PBE+D3(BJ) predicts that 2H-copper indium oxide (P63/mmc) (under biaxial strain of -3% in the (0001) plane) has an E_strained − E_unstrained of 14.54 meV per atom and an average in-plane stress (tensile positive) of -5.764 GPa.
DFT (PBE) gives LaCeCu2Sn2 (P-3m1) (+3% biaxial strain in the (11-20) plane) a unit cell dimension a of 4.668 angstrom, a cell parameter along the c axis of 8.275 angstrom, a mass density of 7.018 g/cm3, a mean nearest-neighbour (NN) spacing of 2.871 angstrom, a shortest La–neighbor distance in the first coordination shell of 3.404 angstrom and a longest La–neighbour distance in the first coordination sphere of 3.555 angstrom.
MACE-MPA-0 (machine-learned potential) predicts that an isolated sheet of antimony oxysulfide (uniaxially strained in-plane by +4.8%, normal to a shortest lattice vector, remaining dimensions unchanged) has an E_strained − E_unstrained of 6.168 meV per atom and an in-plane uniaxial stress (+ tensile, − compressive) of 0.921 N/m.
DFT (PBEsol) gives Li2MnCl4 (Fmmm) (-1.5% biaxial strain in the (001) plane) a magnetic moment per atom of 0.00 μ_B/atom.
PET-OMat-S (machine-learned potential) gives Ga5SbP4As2 (Cm) (remark: without LO-TO splitting) a highest phonon wavenumber at q = 0 (without LO–TO splitting) of 352 cm^-1.
hybrid DFT (HSE06) predicts that Al2PSb (P3m1) has a computed band gap of 1.04 eV.
DFT (PBEsol) gives Ru2SnSeS2 (Pc) a unit cell dimension a of 6.128 angstrom, a b lattice parameter of 6.022 angstrom, a cell parameter along the c axis of 6.117 angstrom, a mass density of 7.375 g/cm3, a mean nearest-neighbour (NN) spacing of 2.357 angstrom and a β (conventional cell) of 112.2 °.
DFT (PBE) gives MnP-type PtGe (Pnma) a volume of 16.9 Å3/atom. Measurements on it find a volume of 16.14 Å³/atom (diffraction).
DFT (PBEsol) gives molybdenum phosphide (P-6m2) (under biaxial strain of +1.2% in the (0001) plane) (remark: without LO-TO splitting) a highest phonon wavenumber at q = 0 (without LO–TO splitting) of 406 cm^-1. As measured, unstrained MoP (P-6m2) has a highest zone-centre phonon of 409 cm⁻¹ (single crystal, Raman at room temperature).
PBE+D3(BJ) predicts that Al8Te2Se3S3 (P3m1) has an electron effective mass m* of 0.65 m₀.
HSE03 gives Sr2ZrSnO6 (I4/m) (in the unit cell of Sr2TiSnO6) a computed lowest direct bandgap of 5.968 eV.
DFT (PBEsol) predicts that GeBiSbTe4 (R3m) (under biaxial strain of -2% in the (0001) plane) has a unit cell dimension a of 4.184 angstrom, a cell parameter along the c axis of 40.55 angstrom, a mass density of 7.406 g/cm3, a mean nearest-neighbour (NN) spacing of 2.977 angstrom, a shortest Te–neighbor distance in the first coordination shell of 2.866 angstrom and a longest Te–neighbour distance in the first coordination sphere of 3.347 angstrom.
revPBE+D3(BJ) predicts that ordered AlSe0.25S0.75 (P3m1) has an electron effective mass m* of 0.49 m₀.
DFT (PBE) gives B2 ScRu (Pm-3m) (at 4 GPa) a N(E) within ~0.2 eV of E_F of 0.914 states/eV per atom and a Fermi velocity averaged over the Fermi surface of 5.175 10⁵ m/s.
PBE+D3(BJ)-ATM predicts that diantimony trioxide (P-3m1) (remark: without LO-TO splitting) has a highest phonon wavenumber at q = 0 (without LO–TO splitting) of 435 cm^-1. In the lab, Sb2O3 (Pccn) shows a highest zone-centre phonon of 683 cm⁻¹ (by Raman scattering).
DFT (PBEsol) gives tetragonal lead titanium oxide (P4mm) a lowest q = 0 optical phonon frequency ν_opt (minus sign if imaginary) of 89.13 cm^-1, a one-third of the trace of the high-frequency dielectric tensor of 7.194, a static refractive index n(0) averaged over directions of 2.682 and a birefringence n_∥ − n_⊥ relative to the optic axis of -0.110. In the lab, it shows an electronic permittivity of 7 (300 K) and a refractive index of 2.75 (tetragonal, at 589 nm).
GW (G0W0 from PBE) predicts that perovskite potassium magnesium trifluoride ([110] axis strained by +3%, remaining dimensions unchanged) has a computed band gap of 11.12 eV.
DFT (PBE) gives Hg3S2Te (I-4m2) a compression modulus of 44 GPa.
DFT-LDA predicts that ordered Cd0.375Zn0.625S (P3m1) (uniaxially strained by +3% along [1-100]) has a computed lowest direct bandgap of 0.974 eV.
DFT (PBEsol) predicts that ZnV2O6 (C2) (+1.5% uniaxial strain along [001]) has an electron effective mass m* of 3.17 m₀.
DFT (r2SCAN) predicts that Ti3Nb2Cr3N8 (Pm) has a magnetic moment per atom of 0.40 μ_B/atom.
DFT (PBEsol) predicts that FePtNi2 (P2/m) ((010) plane strained biaxially by +2.25%, remaining dimensions unchanged) has a N(E) within ~0.4 eV of E_F of 0.969 states/eV per atom, an electron spin polarization in an energy window around E_F of -51.48 %, a largest local spin magnetic moment μ_spin of 3.018 μB, an E_strained − E_unstrained of 17.36 meV per atom and an average in-plane stress (tensile positive) of 10.03 GPa.
EAM (force field) gives AgNiCu2 (P4mm) a compression modulus of 113 GPa.
hybrid DFT (HSE06) predicts that ScAl3O6 (P-3m1) has a computed band gap of 6.06 eV.